Computed values

[DFT-PBEsol] alpha-CuInSe2, (110) surface plane, 4.1-Å-thick slab: valence band maximum below the vacuum level = 5.3 eV [lab value: CuInSe2 (I-42d): ionisation energy = 5.65 eV (single crystal, (011) face, photoelectron spectroscopy)]
[DFT (LDA)] BiPtTe in P213: DOS within ~0.4 eV of E_F = 0.460 states/eV per atom
[hybrid DFT (HSE06)] t-Te, (0001) surface plane, 6.0-Å-thick slab: CBM depth below vacuum = 5.2 eV [lab value: Te (P3121): electron affinity = 4.6 eV]
[PBE0@PBE] LaYO3 in P21/m, (010) surface, 7.6 Å film: computed VBM–CBM gap = 5.1 eV
[DFT-PBE] GePd2Si in P21, (100) surface plane, 4.9-Å-thick slab: DOS within ~0.2 eV of E_F = 0.244 states/eV per atom
[HSEsol] Mg3O4Zn in P4/mmm, (110) surface plane, 8.5-Å-thick slab: valence band maximum below the vacuum level = 5.8 eV
[PET-OMat-S (machine-learned potential)] Hf4NiP in P4/mcc, (101) surface plane, 6.0-Å-thick slab: E_surf = 1.7 J m-2
[LAK] β-HgS, (110) surface plane, 4.2-Å-thick slab: CBM depth below vacuum = 4.3 eV
[DFT-PBEsol] Ge2IrNi in P21/m, (010) surface plane, 3.6-Å-thick slab: WF = 4.7 eV
[rev-vdW-DF2] NbS4W in Pmma: DOS within ~0.4 eV of E_F = 0.502 states/eV per atom
[PET-OMAD-S+D3(BJ) (machine-learned potential)] NbP2Ta in Cm: VRH shear modulus G = 109.5 GPa, Hill Young's modulus E_H = 278.8 GPa, ν_H = 0.273
[MACE-MPA-0 (machine-learned potential)] HfSnSi2O8 in Immm: compression modulus = 226 GPa